First-principles data

Formula; Symmetry; Functional; Result; measured
monoclinic iron tetraphosphide (FeP₄); P2₁/c; r2SCAN; volume 14.3 Å^3/atom; FeP4 (C2221): volume = 14.13 Å³/atom (diffraction)
orthorhombic PbCs₂Se₃; Cmce; r2SCAN; "crystal density 5.15 g/cm3; energy relative to competing phases 82 meV/atom; energy of cohesion 2.88 eV per atom"; -